Computed values

GaSb, +3% [111] uniaxial strain
functional: r2SCAN meta-GGA
atomic volume: 29 A^3/atom

PdCoNi2 [F-43m]
functional: PET-OMat-S (machine-learned potential)
atomic volume: 12 A^3/atom

Ti6GaSb [P-6m2], at 5 GPa
functional: r2SCAN meta-GGA
atomic volume: 16 A^3/atom

HfSnTe2Se2 [C2], +0.75% uniaxial strain along [100]
functional: PET-MAD-S 1.6+D3(BJ) (machine-learned potential)
atomic volume: 35 A^3/atom

Na3As-type K$_3$As
functional: DFT (PBE)
atomic volume: 39 A^3/atom
experiment: volume 36.99 Å³/atom (diffraction)

K$_3$Br$_2$I [I4/mmm, tetragonal]
functional: MACE-MPA-0 (machine-learned potential)
atomic volume: 41 A^3/atom

Pb$_4$SnSe$_5$ [I4/mmm, tetragonal], under biaxial strain of +2.4% in the (001) plane
functional: DFT (PBE)
atomic volume: 31 A^3/atom

MgS [P6$_3$mc, hexagonal]
functional: DFT (PBEsol)
atomic volume: 23 A^3/atom
experiment: MgS (Fm-3m): volume 17.61 Å³/atom (diffraction)

WTiS$_3$Se [P3m1, trigonal]
functional: r2SCAN+D3(BJ)
atomic volume: 19 A^3/atom

MgSnSSe [R3m, rhombohedral]
functional: DFT (PBEsol)
atomic volume: 22 A^3/atom

LiAs [P4/mmm]
functional: DFT (PBE)
atomic volume: 16 A^3/atom
experiment: LiAs (P21/c): volume 18.01 Å³/atom (diffraction)

rock-salt AgCl, initial structure: P21/m
functional: PET-OMAD-S+D3(BJ) (machine-learned potential)
atomic volume: 19 A^3/atom
experiment: volume 21.33 Å³/atom (diffraction)

CeLaRu$_4$ [F$\bar{4}$3m, cubic], P = 8 GPa
functional: DFT (PBEsol)
atomic volume: 17 A^3/atom

GeSi$_3$ [Cm, monoclinic], +0.75% [100] uniaxial strain
functional: MACE-MPA-0 (machine-learned potential)
atomic volume: 21 A^3/atom

Ba$_2$GdTaO$_6$ [I4/m, tetragonal]
functional: PBE+U
atomic volume: 16 A^3/atom

SrAl$_2$HfO$_6$ [I$\bar{4}$2m, tetragonal]
functional: MACE-MPA-0+D3(BJ) (machine-learned potential)
atomic volume: 10 A^3/atom

hexagonal WMoP2Br2 [P-6m2], under an applied pressure of 4 GPa
functional: PBE+D3(BJ)
atomic volume: 17 A^3/atom

Na2ZnO2 [P21/c]
functional: DFT (PBE)
atomic volume: 14 A^3/atom

Ru$_4$PbSi$_3$ [R3, rhombohedral]
functional: rSCAN
atomic volume: 15 A^3/atom

CuNi$_3$ [I4/mmm, tetragonal], P = 6 GPa
functional: PET-OMat-S (machine-learned potential)
atomic volume: 11 A^3/atom

Cu$_6$AlSn [Pmm2, orthorhombic]
functional: DFT (PBEsol)
atomic volume: 13 A^3/atom

LiY$_3$Pd$_2$Zn$_2$ [R$\bar{3}$m, rhombohedral]
functional: DFT (PBE)
atomic volume: 23 A^3/atom

ThPd2Si2 [I4/mmm], +1.6% biaxial strain in the (001) plane
functional: AM05
atomic volume: 18 A^3/atom

NaGaSeTe [R3m, rhombohedral]
functional: DFT-LDA
atomic volume: 29 A^3/atom